Compound, Symmetry, System, Method, Remark, Heat of formation [eV atom⁻¹], measured
TaSi5C6, P3m1, -, PBEsol, -, -0.1, -
LiRuY2, Fm-3m, -, SevenNet-l3i5 (machine-learned potential), -, -0.3, -
Ca2SnPCl3, P4/mmm, -, PBEsol, -, -1.6, -
Mg3ZnSi4N8, P1, -, MACE-MPA-0+D3(BJ) (machine-learned potential), -, -1.3, -
NaCl-type copper iodide, -, -, LDA, -, -0.2, "CuI (marshite, F-43m): formation enthalpy -67.8 kJ/mol, or -0.351 eV/atom (298 K)"
WTa3SeTe7, Pm, -, optB88-vdW, -, -0.3, -
YGaAlN3, Cm, -, PBE, -, -1.1, -
HfZr2CN2, C2, C2 order with 56% unlike pairs, PET-OMAD-S (machine-learned potential), -, -1.7, -
Nb2Mo2CAs3, P3m1, -, PBEsol, -, -0.3, -
Li2H, P-3m1, -, SevenNet-0 (machine-learned potential), -, -0.3, -
Fe2IrPtNi4, Pmm2, -, PET-OMat-S (machine-learned potential), -, -0.1, -
MoW2N3, P-62c, -, PET-MAD-S 1.6 (machine-learned potential), -, -0.3, -
LAO, Cm, -, PBE, -, -3.1, "LaAlO3 (perovskite, R-3c): formation enthalpy -1801.6 kJ/mol, or -3.7345 eV/atom (298 K)"
GaSbTe3, C2/m, -, PET-OMAD-S (machine-learned potential), doubtful: it includes the strain energy of another functional's geometry, -0.1, -
scandium niobate, P-4m2, -, MACE-MPA-0 (machine-learned potential), -, -3.0, -
CaTiMoO6, P312, -, r2SCAN, -, -2.9, -
TaMn2 Laves phase, -, -, RPBE, -, -0.2, "formation enthalpy -43 kJ/mol (give or take 0.026, by direct synthesis calorimetry)"
Ta2Nb3MoC6, P3m1, -, LDA, doubtful: it includes the strain energy of another functional's geometry, -0.5, -
TaW4Ti3, Cmmm, -, PET-MAD-S 1.6 (machine-learned potential), -, 0.0, -
LuYCo4, F-43m, spins ferromagnetic, PBEsol, doubtful: it includes the strain energy of another functional's geometry, -0.2, -
GdSmIr2B8, I4/mmm, -, PBE+U, -, -0.6, -
half-Heusler VNiAs, -, -, SevenNet-l3i5 (machine-learned potential), -, -0.2, -
TiAgGe, I4/mmm, -, PBE, doubtful: it includes the strain energy of another functional's geometry, -0.2, -
Ta2Co, I4/mcm, -, MS2, doubtful: it includes the strain energy of another functional's geometry, -0.2, -